TASK run on ScCr₂Si₂ in I4/mmm, No. 139 (remark: not the ground state; doubtful) finished: spin polarization around the Fermi energy = 26.34 %
r2SCAN meta-GGA run on barium nickelate in Pm3̄m, No. 221 finished: spin polarization around the Fermi energy = -68.81 %, max. atomic spin moment m_s = 1.054 μ_B
HSE06 hybrid DFT run on gadolinium ditelluride in P4/nmm, No. 129, [001] axis strained uniaxially by -1% finished: spin polarization around the Fermi energy = 12.52 %, max. atomic spin moment m_s = 6.891 μ_B
DFT (PBEsol) run on Cs2KTiF6 in Fm-3m, -2.25% biaxial strain in the (111) plane, other dimensions held finished: spin polarization around the Fermi energy = 100 %, max. atomic spin moment m_s = 0.796 μ_B, mean biaxial stress (tension positive) = -2.163 GPa
DFT (PBEsol) run on Co₂Sn₃ in P4̄c2, No. 116 (remark: doubtful) finished: spin polarization around the Fermi energy = -11.36 %, max. atomic spin moment m_s = 0.500 μ_B
DFT (PBEsol) run on YbMn₂Ge₂ in I4/mmm, No. 139 (remark: not the ground state; 4f moments left out) finished: spin polarization around the Fermi energy = -22.48 %, max. atomic spin moment m_s = 2.098 μ_B [observed: ordered moment = 3.03 μB (powder, for Mn, 10 K, neutron diffraction)]
vdW-DF2 run on Hf₂TaVS₈ in P3m1, No. 156, keeping the Hf₂TaZrS₈ lattice finished: spin polarization around the Fermi energy = 51.54 %, max. atomic spin moment m_s = 1.269 μ_B